According to LDA, defect chalcopyrite CdAl2Se4 (+0.8% isotropic strain within the (001) plane) has a volume of 24.7 Å³/atom. In the lab, unstrained CdAl2Se4 (I-4) shows a volume of 25.20 Å³/atom (diffraction). According to GGA-PBEsol, AgH2PO4 (Fdd2) has a formation energy of -1.43 eV/atom. According to r²SCAN, SbTeSe3 (P21/m) has a shortest distance from Se to its first shell of neighbours of 2.439 Å and a longest distance from Se to its first shell of neighbours of 3.082 Å. At the r²SCAN level, Zr4TaN4 (I4/m) (+2% isotropic strain within the (001) plane) shows a volume of 13.4 Å³/atom. According to MVS, HgTl2PbBr4 (C2/m) has a mean electron effective mass of 0.35 m_e. According to MACE-MPA-0 (machine-learned potential), Ca2ReO4 (I4/mmm) has a lowest optical phonon at the zone centre (negative if imaginary) of -65.02 cm⁻¹. At the MACE-MPA-0 (machine-learned potential) level, Mg2PtO4 (Cmmm) (remark: without LO-TO splitting) shows a highest zone-center phonon frequency of 558 cm-1. According to HISS, LaCsSe2 (R-3m) has a calculated smallest direct gap of 3.572 eV. According to HSE06+D3, TeAsI (P21/m) (ε_biax = +2.4% in the (100) plane, all other strains zero) has a mean distance to the nearest neighbour of 2.797 Å, a shortest distance from As to its first shell of neighbours of 2.678 Å and a longest distance from As to its first shell of neighbours of 3.276 Å. At the HSE level, Ca5P8 (C2/m) (+1% biaxial strain in the (001) plane) shows a lattice constant a of 6.984 Å, a lattice constant b of 12.01 Å, a lattice constant c of 7.465 Å, a density of 2.506 g/cm³, a mean distance to the nearest neighbour of 2.452 Å and a shortest distance from P to its first shell of neighbours of 2.149 Å. Experiment gives Ca5P8 (C2/m) a = 6.899, b = 11.883 Å (experimental cell quoted from ICSD 74854, on the paper's own axes). According to SCAN, Ti3Pt2NiSi3 (Imm2) has a mean electron effective mass of 1.49 m_e. At the TASK level, α-CdP2 (pressurized to 1 GPa) shows a mean electron effective mass of 0.55 m_e. According to OFR2, ordered Al0.5Ga0.5 (R-3m) (-0.5% isotropic strain within the (0001) plane) has a density of states within about 0.2 eV of the Fermi level of 0.389 states/eV per atom and a mean Fermi velocity of 14.17 10⁵ m/s. According to MACE-MPA-0 (machine-learned potential), Ca2Li4Zn3Ga (P-4m2) has a shear modulus (Hill average) of 10.35 GPa, a Young's modulus (Hill average) of 27.64 GPa, an elastic constant C11 of 35.51 GPa, an elastic constant C12 of 20.53 GPa, an elastic constant C13 of 26.00 GPa and an elastic constant C33 of 38.46 GPa. According to PET-MAD-S 1.6 (machine-learned potential), Zr5Ga2C3 (R-3m) (remark: without LO-TO splitting) has a highest zone-center phonon frequency of 595 cm-1. At the HSE level, CdVF6 (Fm-3m) (alternating spin-up and spin-down (001) planes) (remark: doubtful) shows a calculated band gap of 3.25 eV. At the GGA-PBEsol level, Ba4ZrTaRu2O12 (R-3m) (-1% biaxial strain in the (0001) plane) (remark: doubtful: the average over energy may be far from the value at the Fermi level itself, and can even change the other way) shows a density of states within about 0.4 eV of the Fermi level of 0.301 states/eV per atom and a spin polarisation near the Fermi level of -60.96 %. At the GGA-PBEsol level, Ni2Ru (P2/m) (in the unit cell of Ni2Cu) shows a mean distance to the nearest neighbour of 2.434 Å and a mean distance from the Ru site to its 12 nearest neighbours of 2.477 Å. At the GGA-PBEsol level, Pb4GeS4Se (R3m) shows a volume of 24.8 Å³/atom. According to GGA-PBEsol, RuAuF6 (R-3m) (remark: doubtful: the cell is unstable against strain in DFT) has an elastic constant C11 of -6.12 GPa, an elastic constant C12 of 110.5 GPa, an elastic constant C13 of 31.71 GPa, an elastic constant C33 of 45.55 GPa and an elastic constant C44 of 5.20 GPa. At the GGA-PBEsol level, TiW2CrN4 (P3m1) (P3m1 order with 4% unlike pairs) shows a density of states within about 0.4 eV of the Fermi level of 0.618 states/eV per atom, a spin polarisation near the Fermi level of 4.38 %, a largest spin moment on one atom of 0.231 μB and an energy relative to the P3m1 order with 9% unlike pairs of 27.99 meV/atom. According to rev-vdW-DF2, Au7Pd2In2 (C2/m) (remark: doubtful: it includes the strain energy of another functional's geometry) has a formation energy of -0.04 eV/atom. According to PET-OMAD-S (machine-learned potential), Ta5Ag (C2/m) has a bulk modulus of 182 GPa. According to r²SCAN, MnPd5Bi (P4/mmm) (parallel spins) has a largest spin moment on one atom of 4.198 μB.